Simulation summary

Formula  Symmetry  System  Functional  Remark  Result  experimental value
strontium pyroniobate  C2/m  -  PBEsol  -  computed band gap E_g 4.02 eV  Sr2Nb2O7 ((110) layered perovskite, Cmc21): band gap 4.1 eV
half-Heusler NiLuSb  F-43m  -  PET-OMAD-S (machine-learned potential)  -  volume 19.9 Å³ per atom  volume 20.04 Å³/atom (diffraction)
Li₂Sr₂AsPO₈  Amm2  -  r²SCAN  -  formation energy per atom -2.54 eV per atom  -
L10 titanium monoaluminide  -  -3% uniaxial strain along [001], other dimensions held  EAM (force field)  without LO-TO splitting  highest optical phonon frequency at Γ 454 cm⁻¹  -
LaSc3S4  Pm-3m  -0.75% biaxial strain in the (001) plane  r²SCAN  -  lowest Γ-point phonon frequency excluding acoustic modes (imaginary reported as negative) 93.66 cm⁻¹  -
Ga₂Rh₃Y  P6/mmm  -  PBEsol  -  ρλ along the c-axis 6.606 10⁻¹⁶ Ω m²; polycrystalline Poisson's ratio ν (Hill average) 0.279; polycrystalline longitudinal elastic wave velocity v_l 5.588 km/s; polycrystalline shear wave velocity 3.093 km/s; Debye temperature (elastic) 402.5 K  -
NbRu  P4/nmm  -  AM05  -  electronic DOS in a window of about ±0.2 eV centered on the Fermi energy 1.015 states/eV per atom; mean Fermi velocity ⟨v_F⟩ 2.954 10⁵ m/s  -
In₄As₃Bi  P-43m  -  MACE-MPA-0 (machine-learned potential)  -  lowest Γ-point phonon frequency excluding acoustic modes (imaginary reported as negative) 42.40 cm⁻¹  -
Mo₃Ta₃Ge₂Si  P-62m  -  r²SCAN+SOC  -  electronic DOS in a window of about ±0.2 eV centered on the Fermi energy 0.316 states/eV per atom  -
TiHgCu₂SSe₃  Cm  -  SevenNet-l3i5+D3(BJ) (machine-learned potential)  without LO-TO splitting  highest optical phonon frequency at Γ 411 cm⁻¹  -
Ir₆Zr₂HfSc₃  C2/m  -  PBEsol  -  volume 16.8 Å³ per atom  -
tetragonal SrTiO3  I4/mcm  -  r²SCAN  without LO-TO splitting  highest optical phonon frequency at Γ 835 cm⁻¹  SrTiO3 (cubic perovskite, Pm-3m): highest zone-centre phonon 546 cm⁻¹ (earlier experimental reports)